DFT results

PET-OMat-S (machine-learned potential) run on Ni₂Ba₂Si₃Ge (space group Pm, No. 6) finished: volume = 20.9 Å³ per atom
DFT (LDA) run on AuCsS₂ (space group P4/mbm, No. 127) finished: volume = 26.7 Å³ per atom
DFT (r2SCAN) run on Cr12AlGaGe2 (space group Fm-3) finished: volume = 11.7 Å³ per atom
SevenNet-0 (machine-learned potential) run on GaPt₃Fe (space group C2/c, No. 15) finished: volume = 14.8 Å³ per atom
DFT-PBEsol run on Zr₂GeSiO₈ (space group C2, No. 5) finished: volume = 24.3 Å³ per atom
DFT (r2SCAN) run on Nb2TaMo2W4 (space group C2/m) finished: volume = 16.4 Å³ per atom
DFT (r2SCAN) run on In₂Al₃NAs₃Sb (space group Cm, No. 8) finished: volume = 22.7 Å³ per atom
DFT-PBEsol run on Al2O3 (space group P21/c) finished: volume = 9.6 Å³ per atom [expt.: Al2O3 (R-3c): volume = 8.47 Å³/atom (diffraction)]
MACE-MPA-0 (machine-learned potential) run on IrLaMgSi₂ (space group I4̄m2, No. 119) finished: volume = 18.8 Å³ per atom
DFT-PBEsol run on CuPtCo (space group I4mm, No. 107) finished: volume = 12.5 Å³ per atom
hybrid DFT (HSE06) run on Pt₃RhIr₃Fe₂ (space group Cm, No. 8) (remark: not the ground state; doubtful) finished: volume = 14.2 Å³ per atom
hybrid DFT (HSE06) run on Hg₄S₃Se (space group Pm, No. 6) finished: volume = 26.8 Å³ per atom
WC run on Zn₂Cd₃TeSe₄ (space group Cm, No. 8) finished: volume = 27.1 Å³ per atom
DFT (r2SCAN) run on Y2VAsO8 (space group I-4m2) finished: volume = 13.3 Å³ per atom
PET-OMAD-S (machine-learned potential) run on AlInPAs (space group P222₁, No. 17) finished: volume = 24.0 Å³ per atom
MACE-MPA-0 (machine-learned potential) run on GaNiV (space group P6̄m2, No. 187) finished: volume = 12.7 Å³ per atom
DFT-PBEsol run on In₆NP₃As₂ (space group Cm, No. 8) finished: volume = 24.3 Å³ per atom
HISS run on CaAg (space group Pm-3m) finished: volume = 26.7 Å³ per atom [expt.: CaAg (Cmcm): volume = 27.22 Å³/atom (diffraction)]
DFT-PBEsol run on WSiGe (space group P3₂12, No. 153) finished: volume = 14.1 Å³ per atom
PET-OMat-S (machine-learned potential) run on Cu₂NiMo (space group P4mm, No. 99) finished: volume = 12.5 Å³ per atom
DFT (r2SCAN) run on CoRhMgSi (space group F4̄3m, No. 216) finished: volume = 12.3 Å³ per atom
DFT-PBEsol run on RbSbO₂ (space group C2/c, No. 15) finished: volume = 20.7 Å³ per atom
r2SCAN+D3(BJ)-ATM run on InGeS₃ (space group C2/m, No. 12) finished: volume = 22.8 Å³ per atom
r2SCAN+rVV10 run on W₆Se₃S (space group Amm2, No. 38) finished: volume = 17.6 Å³ per atom
DFT (r2SCAN) run on NiPdCo₂ (space group P6̄m2, No. 187) finished: volume = 11.9 Å³ per atom
DFT (r2SCAN) run on Sn₂HfGeO₈ (space group Immm, No. 71) finished: volume = 11.5 Å³ per atom
Hartree-Fock run on Ti₂ZnMgO₆ (space group R3, No. 146) finished: volume = 10.4 Å³ per atom
PET-OMat-S (machine-learned potential) run on dinickel boride (space group Pnma, No. 62) finished: volume = 8.9 Å³ per atom [expt.: Ni2B (I4/mcm): volume = 8.82 Å³/atom (diffraction)]
hybrid DFT (HSE06) run on BaCrO4 (space group Pnma) finished: volume = 15.6 Å³ per atom [expt.: volume = 15.38 Å³/atom (diffraction)]
PET-OMat-S (machine-learned potential) run on GaAu₅Sr (space group I4̄m2, No. 119) finished: volume = 20.4 Å³ per atom
DFT-PBEsol run on GaPtZrLi (space group F4̄3m, No. 216) finished: volume = 15.4 Å³ per atom
DFT (LDA) run on B2 ruthenium aluminide (space group Pm3̄m, No. 221) finished: volume = 12.9 Å³ per atom [expt.: volume = 13.39 Å³/atom (diffraction)]